La₃SO₃ (R3̄); r²SCAN; lattice constant a: 7.016 Å; cell length c: 20.79 Å
BaScAuS₃ (Cmcm); PBEsol; lattice constant a: 3.937 Å; b: 13.43 Å; cell length c: 9.885 Å; crystal density: 6.040 g/cm^3; ⟨dNN⟩: 2.574 Å; closest atom–atom distance: 2.412 Å
CdCN2 (R-3m), Sr substituting for Cd, 1 in 13; r²SCAN; lattice constant a: 3.575 Å; cell length c: 14.60 Å; average distance from the impurity site to the 6 nearest atoms: 2.564 Å; relative change in mean atomic volume: 1.880 %
Mg₂BeRh₅B₂ (P4/mbm); PBEsol; lattice constant a: 9.113 Å; cell length c: 2.852 Å
Sc3In2Al3N8 (R3m), Zr substituting for Sc (site 3 of 3), 16.7% Zr; r²SCAN; lattice constant a: 3.102 Å; cell length c: 61.00 Å; average distance from the impurity site to the 6 nearest atoms: 2.254 Å; relative change in mean atomic volume: 0.546 %
YScAu2Ge2 (P3m1), Ag substituting for Au (7-fold site), 1 in 8; r²SCAN; lattice constant a: 4.377 Å; cell length c: 7.154 Å; average distance from the impurity site to the 7 nearest atoms: 2.755 Å; relative change in mean atomic volume: 0.101 %
BaCdSbBr (C2/m); PBEsol; lattice constant a: 8.437 Å; b: 4.867 Å; cell length c: 13.38 Å; crystal density: 5.597 g/cm^3; ⟨dNN⟩: 3.034 Å; mean nearest-neighbour (NN) distance of barium for a coordination number of 6: 3.326 Å
monoclinic BaBiO3 (C2/m); PBEsol; lattice constant a: 10.59 Å; b: 6.124 Å; cell length c: 6.185 Å; vs experiment: a = 6.182, b = 6.136, c = 8.663 Å (monoclinic distorted perovskite, ceramic, 300 K, X-ray powder diffraction, on the paper's own axes)
AgAlSe2O8 (C2/m), S substituting for Se, 1 in 8; r²SCAN; lattice constant a: 8.071 Å; b: 5.283 Å; cell length c: 7.245 Å; average distance from the impurity site to the 4 nearest atoms: 1.480 Å; relative change in mean atomic volume: -0.836 %
NdPdSb₂ (P4/nmm); PBEsol; lattice constant a: 4.386 Å; cell length c: 9.797 Å; vs experiment: a = 4.44, c = 9.703 Å (diffraction)
Pd₂OCl₂ (I4₁/amd), N-for-O substitution, 25% N-doped; r²SCAN; lattice constant a: 6.406 Å; cell length c: 9.711 Å; average distance from the impurity site to the 4 nearest atoms: 1.927 Å; relative change in mean atomic volume: -0.495 %
alpha-PbO2-type TiO₂, Co-for-Ti substitution, 1/8 substitution; HSE06; lattice constant a: 4.518 Å; b: 5.497 Å; cell length c: 4.873 Å; average distance from the impurity site to the 6 nearest atoms: 1.958 Å; relative change in mean atomic volume: -0.223 %